DFT results

| crystal | symmetry | system | functional | V/N [Å³/atom] | experimental value |
|---|---|---|---|---|---|
| rutile RuO2 | - | +1.5% equibiaxial strain in (001) | GFN1-xTB (tight binding) | 11 | unstrained RuO2 (P42/mnm): volume = 10.45 Å³/atom (diffraction) |
| SnSi7 | P-43m | - | PET-OMAD-S (machine-learned potential) | 22 | - |
| YRh2Ge2 | I4/mmm | - | PET-MAD-S 1.6 (machine-learned potential) | 17 | volume = 17.18 Å³/atom (diffraction) |
| TiHfCN | P4/mmm | - | r2SCAN | 11 | - |
| B33 ZrNi | Cmcm | - | r2SCAN | 17 | volume = 16.65 Å³/atom (diffraction) |
| φ-AgIn2 | I4/mcm | at p = 1 GPa | PBEsol | 21 | AgIn2 (I4/mcm) at ambient pressure: volume = 22.17 Å³/atom (diffraction) |
| Ta2Si | I4/mcm | - | SevenNet-l3i5 (machine-learned potential) | 16 | - |
| CdZnS2 | P-4m2 | -1.2% equibiaxial strain in (001) | SCAN | 22 | - |
| TiRh3 | Pm-3m | - | PBEsol | 14 | volume = 13.96 Å³/atom (diffraction) |
| B2 TaMo | - | - | r2SCAN | 17 | - |
| AlB2-type NbB2 | P6/mmm | +0.5% uniaxial strain along [0001] | rev-vdW-DF2 | 9 | - |
| TiW3Al2C2 | P3m1 | - | PBEsol | 13 | - |
| BaS3 | P-42_1m | -2% equibiaxial strain in (110) | PBEsol | 23 | unstrained BaS3 (P21212): volume = 24.16 Å³/atom (diffraction) |
| Si | - | at p = 4 GPa | PBEsol | 19 | Si (Fd-3m) at ambient pressure: volume = 20.02 Å³/atom (298 K, diffraction) |
| CuRhAl2 | P4/mmm | - | MACE-MPA-0 (machine-learned potential) | 13 | - |
| delta-TiH2 | Fm-3m | - | PET-OMAD-S (machine-learned potential) | 7 | volume = 7.42 Å³/atom (diffraction) |
| ε-FeSi | P213 | at 16 GPa | LDA | 10 | - |
| MgAgAs-type HfNiSn | - | - | PBEsol | 18 | volume = 18.77 Å³/atom (diffraction) |
| CdZnSeTe | R3m | - | PBEsol | 28 | - |
| BeHgS2 | P-4m2 | - | PBEsol | 19 | - |
| zinc-blende GaP | F-43m | +2.4% biaxial strain in the (001) plane | PBE+D3(BJ) | 21 | unstrained GaP (F-43m): volume = 20.24 Å³/atom (diffraction) |
| InBN2 | P-4m2 | -1% equibiaxial strain in (001) | PBE | 10 | - |
| stishovite (SiO2) | P42/mnm | -1% uniaxial strain along [100] | RPBE+D3 | 8 | unstrained SiO2 (P42/mnm): volume = 7.75 Å³/atom (diffraction) |
| NbTa | Pm-3m | - | revPBE | 18 | - |